Calculated properties

| formula | symmetry | case | theory | remark | result | lab value |
|---|---|---|---|---|---|---|
| marcasite-type iron diselenide | #58 | under biaxial strain of +3% in the (010) plane | r2SCAN | - | longest distance from Se to its first shell of neighbours 2.580 Å; strain normal to the (010) plane -0.729 % | - |
| Al4PBiSb2 | #115 | - | HSE06 | - | calculated smallest direct gap 1.084 eV; hole mass (harmonic mean over directions) 0.188 m_e; shear modulus (Hill average) 34.13 GPa; Young's modulus (Hill average) 86.03 GPa; elastic constant C11 112.8 GPa; elastic constant C12 24.29 GPa | - |
| HgMg3Te3Se | #6 | - | r2SCAN | doubtful | mean electronic relative permittivity 6.213; long-wavelength refractive index (mean over directions) 2.493 | - |
| weberite-type La3TaO7 | - | - | r²SCAN0+SOC | - | calculated smallest direct gap 6.134 eV | band gap = 4.6 eV (orthorhombic weberite) |
| 3R-indium monoselenide | - | at 2 gigapascals | rev-vdW-DF2 | without LO-TO splitting | highest zone-center phonon frequency 227 cm⁻¹ | InSe (gamma (layered), R3m) at ambient pressure: highest zone-centre phonon = 227 cm⁻¹ (Raman) |
| Ba3Ca2SnS6 | C2 | on the lattice of Ba3Pb2SnS6 | r2SCAN | - | calculated band gap 2.31 eV | - |
| ordered Ta0.75Nb0.25N | #187 | - | r²SCAN-L | - | formation energy -1.29 eV per atom | - |
| InZn | I41/amd | on the lattice of InSn | HSEsol | - | calculated band gap 0.00 eV | - |
| NiAl2 | #65 | - | MN15-L | - | density of states within about 0.2 eV of the Fermi level 0.365 states/eV per atom | - |
| LaYCu2O4 | P-3m1 | - | r2SCAN | without LO-TO splitting | highest zone-center phonon frequency 720 cm⁻¹ | - |
| Ba4TeSI2 | #10 | - | optB88-vdW | - | formation energy -1.87 eV per atom | - |
| ScGa2 | #191 | - | PET-MAD-S 1.6 (machine-learned potential) | - | volume 17.5 Å³ per atom | ScGa2 (Imma): volume = 18.06 Å³/atom (diffraction) |